Simulation summary

[M08-HX] rhombohedral CaF6Rh (R-3), Sb_Ca, 1/4 substitution (remark: doubtful): theoretical largest E_g near the Fermi energy = 1.661 eV, theoretical HOMO-LUMO gap = 0.000 eV, total magnetization of the cell = 1 Bohr magnetons, largest on-site spin moment = 0.880 Bohr magnetons
[HSE06] monoclinic AlGaInSb3 (P2): theoretical largest E_g near the Fermi energy = 0.916 eV, theoretical HOMO-LUMO gap = 0.916 eV
[rVV10] monoclinic AlClS (P21/m), neutral H_i, 48-atom supercell: theoretical largest E_g near the Fermi energy = 2.652 eV, theoretical HOMO-LUMO gap = 0.507 eV
[HSE06] Ga7AlP8 (Cm), neutral P vacancy (site 4 of 8), 32-atom cell: theoretical largest E_g near the Fermi energy = 0.516 eV, theoretical HOMO-LUMO gap = 0.000 eV
[HSE06] In4GaAl3N8 (Pm): theoretical largest E_g near the Fermi energy = 2.072 eV, theoretical HOMO-LUMO gap = 2.072 eV
[vdW-DF-cx] monoclinic strontium tungsten oxide (C2/c), Bi_W, 1/4 substitution: theoretical largest E_g near the Fermi energy = 2.228 eV, theoretical HOMO-LUMO gap = 0.000 eV
[HSE06] Al6C3N2 (R-3m), Pt substituting for Al (next to 1 C and 3 N), 1 in 24: theoretical largest E_g near the Fermi energy = 0.254 eV, theoretical HOMO-LUMO gap = 0.000 eV
[r²SCAN] hexagonal Ge3Mg2O8 (P63mc), Zn_Mg (4-fold site), 1/4 substitution: theoretical largest E_g near the Fermi energy = 3.443 eV, theoretical HOMO-LUMO gap = 3.443 eV
[HSE06] Sc2Zn3O6 (R3m), neutral Zn vacancy (site 2 of 3), 44-atom cell: theoretical largest E_g near the Fermi energy = 2.328 eV, theoretical HOMO-LUMO gap = 1.145 eV, total magnetization of the cell = 2 Bohr magnetons, largest on-site spin moment = 0.602 Bohr magnetons
[LDA] monoclinic Ba2O2S2Si (P21/m): theoretical largest E_g near the Fermi energy = 3.119 eV, theoretical HOMO-LUMO gap = 3.119 eV
[HSE06] trigonal BiCl6CoTl (P312), S_Cl, 1/18 substitution: theoretical largest E_g near the Fermi energy = 1.852 eV, theoretical HOMO-LUMO gap = 1.691 eV, total magnetization of the cell = 10 Bohr magnetons, largest on-site spin moment = 2.734 Bohr magnetons
[r²SCAN] rhombohedral Pb4S5Sn (R-3m): theoretical largest E_g near the Fermi energy = 0.393 eV, theoretical HOMO-LUMO gap = 0.393 eV; vs experiment: Pb0.8Sn0.2S (alloy, Pnma): band gap = 1.22 eV (295 K, diffuse reflectance)
[DD-r2SCANH] rhombohedral BiI6Na2Tl (R3), neutral Tl_Na (site 2 of 2), 30-atom supercell: theoretical largest E_g near the Fermi energy = 3.449 eV, theoretical HOMO-LUMO gap = 3.449 eV
[RS-DDH] trigonal SSeTe2W2 (P3m1): theoretical largest E_g near the Fermi energy = 0.851 eV, theoretical HOMO-LUMO gap = 0.851 eV
[DD-RSH-CAM] trigonal F2O6P2Zr (P-3), neutral F_i, 33-atom supercell (remark: doubtful): theoretical largest E_g near the Fermi energy = 6.824 eV, total magnetization of the cell = 1 Bohr magnetons
[HSE06] Ge8SSe6Te (P1), P substituting for Se (site 3 of 6), 1 in 12: theoretical largest E_g near the Fermi energy = 0.242 eV, theoretical HOMO-LUMO gap = 0.000 eV
[MS1] orthorhombic BrCl3Ta (Immm) (remark: doubtful): theoretical largest E_g near the Fermi energy = 1.367 eV
[LDA] ScSbO4 (C2/c): theoretical largest E_g near the Fermi energy = 2.691 eV, theoretical HOMO-LUMO gap = 2.691 eV
[HISS] monoclinic H2NaO4S2 (C2), Se_O (site 3 of 4), 12.5% Se-doped: theoretical largest E_g near the Fermi energy = 4.851 eV, theoretical HOMO-LUMO gap = 4.851 eV
[DD-r2SCANH] Na3Ca2BiO6 (Fddd) (remark: doubtful): theoretical largest E_g near the Fermi energy = 4.317 eV
[optB86b-vdW] AlN (R3m): theoretical largest E_g near the Fermi energy = 3.870 eV, theoretical HOMO-LUMO gap = 3.870 eV; vs experiment: AlN (wurtzite, P63mc): band gap = 6.0 eV (300 K)
[HSE06] rhombohedral Ag3SSe3V (R3m), Cl_S, 1/4 substitution: theoretical largest E_g near the Fermi energy = 0.793 eV, theoretical HOMO-LUMO gap = 0.657 eV, total magnetization of the cell = 1 Bohr magnetons, largest on-site spin moment = 1.307 Bohr magnetons
[r²SCAN] PbTe2Zn, neutral V_Te (next to 3 Pb) in a sheet, 36-atom supercell: theoretical largest E_g near the Fermi energy = 0.616 eV, theoretical HOMO-LUMO gap = 0.616 eV
[HSE06] tetragonal As2Ga3Sb (P-4m2), P_Sb, 1/4 substitution: theoretical largest E_g near the Fermi energy = 0.992 eV, theoretical HOMO-LUMO gap = 0.992 eV
[TM] 2H-tungsten telluride: theoretical largest E_g near the Fermi energy = 0.882 eV, theoretical HOMO-LUMO gap = 0.882 eV; vs experiment: WTe2 (6-layer polytype, Pmn21): band gap = 0.03 eV (film, doped, 2 layers, 10 K, ARPES)
[r2SCAN+D3(BJ)] tetragonal niobium(V) oxybromide (P-421m), neutral V_Br (1-fold site), 40-atom supercell: theoretical largest E_g near the Fermi energy = 1.477 eV, theoretical HOMO-LUMO gap = 0.619 eV
[r²SCAN] trigonal Cd5MgSe2Te4 (P3m1), Sb_Te (site 3 of 4), 1/12 substitution (remark: doubtful: the moment doesn't fit the electron count, so bands are partly filled on this k-mesh): theoretical largest E_g near the Fermi energy = 0.703 eV, theoretical HOMO-LUMO gap = 0.000 eV
[r²SCAN] trigonal AgCsF6Pb (P312) (remark: doubtful): theoretical largest E_g near the Fermi energy = 2.684 eV
[HSE06] AsO2, Br substituting for O (site 1 of 3) in a sheet, 1 in 16: theoretical largest E_g near the Fermi energy = 2.295 eV, theoretical HOMO-LUMO gap = 1.668 eV, total magnetization of the cell = 1 Bohr magnetons, largest on-site spin moment = 0.407 Bohr magnetons
[r²SCAN] orthorhombic yttrium selenide fluoride (Pnma), neutral V_Se, 24-atom supercell: theoretical largest E_g near the Fermi energy = 1.838 eV, theoretical HOMO-LUMO gap = 0.446 eV
[r²SCAN] Sc2In2GaN5 (Immm), Cd substituting for Sc, 1 in 6: theoretical largest E_g near the Fermi energy = 1.146 eV, theoretical HOMO-LUMO gap = 0.000 eV
[DD-RSH-CAM] ScIn4N5 (Cm): theoretical largest E_g near the Fermi energy = 1.495 eV, theoretical HOMO-LUMO gap = 1.495 eV